FePd3Ni4 in I4/mmm was studied in r2SCAN, where its volume per atom equals 12 Å³/atom. ScZrRuIn in P4mm was studied in PET-MAD-S 1.6 (machine-learned potential), where its volume per atom equals 20 Å³/atom. Y2Zn2Pb in P4/mbm was studied in PET-OMat-S (machine-learned potential), where its volume per atom equals 24 Å³/atom. Within PBEsol, ordered Ba0.5Sr0.5 in P-3m1 is found to have a volume per atom of 55 Å³/atom. SrPtTe in Cmcm was studied in PET-MAD-S 1.6+D3(BJ) (machine-learned potential), where its volume per atom equals 26 Å³/atom. LuTi2Ir2 in Fmmm was studied in PBEsol, where its volume per atom equals 18 Å³/atom. CsRbMg2P2 in P4mm was studied in PBEsol, where its volume per atom equals 27 Å³/atom. Within r2SCAN, CaLu2O4 in Cmcm is found to have a volume per atom of 13 Å³/atom. Measurements on CaLu2O4 (Pnma) find a volume of 13.29 Å³/atom (diffraction). Within HSE12s, NbW2Pt2Si6 in Cm is found to have a volume per atom of 14 Å³/atom. Fe3GaAl2 in P4/mmm was studied in PBEsol, where its volume per atom equals 12 Å³/atom. Within PBEsol, Cd4ZnSe4S in P1 is found to have a volume per atom of 26 Å³/atom. Within MACE-MPA-0 (machine-learned potential), Cd2Mg3ZnO6 in Cm is found to have a volume per atom of 14 Å³/atom. Zr3Ti5Au2Ag2 in Imm2 was studied in PET-OMat-S (machine-learned potential), where its volume per atom equals 19 Å³/atom. MoIr2 in Cmcm was studied in PET-OMat-S (machine-learned potential), where its volume per atom equals 15 Å³/atom. Li2TiN2 in P-3m1 was studied in PBEsol, where its volume per atom equals 9 Å³/atom. Within HSE06, Sr4LiAg3Te4F4 in I-42m is found to have a volume per atom of 23 Å³/atom.